{"compound": "MoVS₂Se₂", "space_group": "P-6m2, no. 187", "system": "+1.5% biaxial strain parallel to (0001)", "method": "PBE+D3(BJ)", "cell volume per atom [Å³/atom]": 18.4}
{"compound": "antiperovskite Mn₃PdN", "method": "DFT (r2SCAN)", "remark": "not the ground state", "cell volume per atom [Å³/atom]": 12.8, "measured": "volume 12.60 Å³/atom (diffraction)"}